Simulation summary

HSE gives zinc-blende Sn0.5Ge0.5 (biaxially strained by +4.5% in the (001) plane) an energy relative to the unstrained cell of 31.94 meV/atom and a mean in-plane stress, positive in tension of 3.749 GPa.

N12 gives ordered Hg0.25Zn0.75Se0.5Te0.5 (space group P3m1, trigonal) (uniaxial [11-20] strain of +1.5%) a lowest optical phonon at the zone centre (negative if imaginary) of 23.59 cm⁻¹.

r²SCAN gives CePdBi (space group P63/mmc, hexagonal) a lowest optical phonon at the zone centre (negative if imaginary) of -61.63 cm⁻¹.

r²SCAN gives AuMgCu2 (space group P4/mmm, tetragonal) a density of 10.06 g/cm³, a mean distance to the nearest neighbour of 2.726 Å, a lattice constant a of 3.856 Å, a lattice constant c of 3.867 Å and a mean distance from the Mg site to its 12 nearest neighbours of 2.729 Å.

HSE gives MgFe2O3 (space group C2/m, monoclinic) (remark: not the ground state; doubtful) a magnetic moment of 0.00 μB/atom.

GGA-PBEsol predicts that SrCaCuGa (space group Amm2) (remark: without LO-TO splitting) has a highest zone-center phonon of 201 cm-1.

optB88-vdW gives Zn7S4TeSe2 (space group Cm) an electron effective mass of 0.12 m_e.

r²SCAN predicts that ordered Cd0.4Hg0.4Zn0.2Te (space group Imm2, orthorhombic) has a lowest optical phonon at the zone centre (negative if imaginary) of 17.41 cm⁻¹, a mean lattice thermal conductivity at 300 K of 1.097 W/(m K) and a mean lattice thermal conductivity at 300 K with a single isotope of each element of 1.104 W/(m K).

r²SCAN predicts that ordered CsSnBr2.5I0.5 (space group Amm2, orthorhombic) has a volume of 41.2 Å³/atom.

GGA-PBEsol gives full-Heusler MnRh2Sb (space group Fm-3m, cubic) (remark: without LO-TO splitting) a highest zone-center phonon of 205 cm-1.

HSE predicts that Ca2LaTaO6 (space group R-3) has a volume of 14.4 Å³/atom.

GGA-PBEsol gives ordered In0.25Al0.75P0.5Sb0.5 (space group P3m1, trigonal) a lowest optical phonon at the zone centre (negative if imaginary) of 40.02 cm⁻¹.

GGA-PBEsol gives ordered GaP0.25Sb0.75 (space group R3m, rhombohedral) a formation energy of -0.14 eV/atom.

GGA-PBEsol gives ordered SnS1.75Se0.25 (space group R3m, rhombohedral) (at a pressure of 4.5 GPa) a lowest optical phonon at the zone centre (negative if imaginary) of 50.60 cm⁻¹, a mean lattice thermal conductivity at 300 K of 6.875 W/(m K), a lattice thermal conductivity across the c axis at 300 K of 6.625 W/(m K), a lattice thermal conductivity along the c axis at 300 K of 7.377 W/(m K) and a mean lattice thermal conductivity at 300 K with a single isotope of each element of 7.005 W/(m K).

GW (G0W0 from r2SCAN) gives Sc2InN3 (space group P-3m1, trigonal) a computed smallest direct gap of 3.357 eV.

rVV10 gives ordered PtS0.75Se1.25 (space group P3m1, trigonal) (+3% (0001) biaxial strain, out-of-plane dimension fixed) a lowest optical phonon at the zone centre (negative if imaginary) of 20.47 cm⁻¹.

CAM-B3LYP gives Sr3Ti2PbO9 (space group P-3m1, trigonal) a volume of 12.8 Å³/atom.

r2SCAN+rVV10 gives Rh5Ni (space group P4/mmm) (at 4 GPa) a volume of 12.9 Å³/atom.

HSE predicts that LiCuF2 (space group R-3m, rhombohedral) has a computed smallest direct gap of 4.787 eV.

GGA-PBEsol predicts that Mo3Ru (space group Pm-3n) has a computed band gap of 0.00 eV. When it is measured, the band gap is 0 eV (A15, a metal, no gap).

GGA-PBEsol gives lithium zinc phosphide (space group P4/nmm, tetragonal) an elastic Debye temperature of 362.5 K.

DD-RSH-CAM gives Cs4H4TeSSe2 (space group Cm) a computed band gap of 5.06 eV.

r²SCAN gives wurtzite boron arsenide (space group P63mc, hexagonal) a computed smallest direct gap of 2.433 eV. In experiments on BAs (zinc blende, F-43m), the smallest direct gap is 4.12 eV (300 K, spectroscopic ellipsometry).

GGA-PBEsol predicts that Mg2GeO4 (space group Imma) (remark: without LO-TO splitting) has a highest zone-center phonon of 773 cm-1. In experiments on Mg2GeO4 (Fd-3m), the highest zone-centre phonon is 777 cm⁻¹ (powder, Raman).